LDA predicts that AgLi (I41/amd) has an electronic density of states near the Fermi level (within about 0.2 eV) of 0.307 states/eV per atom and a Fermi-surface average of vF of 9.012 10⁵ m/s. GGA-PBEsol predicts that L12 Ni3Ge (Pm-3m) (+2.4% uniaxial strain along [111]) (remark: doubtful) has an ab-plane electron-phonon resistivity at 300 K of 38.06 μΩ·cm, a ρc (phonon-limited, 300 K) of 41.02 μΩ·cm, an electron-phonon interaction constant lambda of 0.105 and an electronic MFP λe (T = 300 K) of 11.84 nm. GGA-PBE gives MgCu2-type SrAl2 (Fd-3m) a cell volume per atom of 24 Å3/atom. GGA-PBE predicts that Nb (Im-3m) has an electronic density of states near the Fermi level (within about 0.2 eV) of 1.473 states/eV per atom and a Fermi-surface average of vF of 5.753 10⁵ m/s. GGA-PBEsol gives face-centered cubic lanthanum (+2% (001) biaxial strain, out-of-plane dimension fixed) an in-plane ρλ product of 7.236 10⁻¹⁶ Ω m², a ρλ along the c-axis of 7.358 10⁻¹⁶ Ω m² and a mean in-plane stress (negative in compression) of 1.192 GPa. LDA gives bcc vanadium a cell volume per atom of 13 Å3/atom. Experimentally, V (Im-3m) has a volume of 13.85 Å³/atom (diffraction). GGA-PBEsol gives B2AlP2As (P3m1) a cell volume per atom of 15 Å3/atom. rSCAN predicts that HfSiC2 (P3m1) (under uniaxial strain of +1% in the [1-100] direction) has a cell volume per atom of 13 Å3/atom. GGA-PBEsol predicts that rutile-type palladium(II) fluoride (P42/mnm) (remark: without LO-TO splitting) has a highest optical phonon frequency at Γ of 389 cm^-1. MS2 gives indium(I) iodide (Cmcm) an effective mass of electrons of 0.22 m_e. r²SCAN predicts that TlNaO2 (R-3m) has a calculated energy band gap of 1.1 eV. PET-OMAD-S (machine-learned potential) gives zinc-blende AlP (F-43m) (-1.5% biaxial strain in the (001) plane) a cell volume per atom of 20 Å3/atom.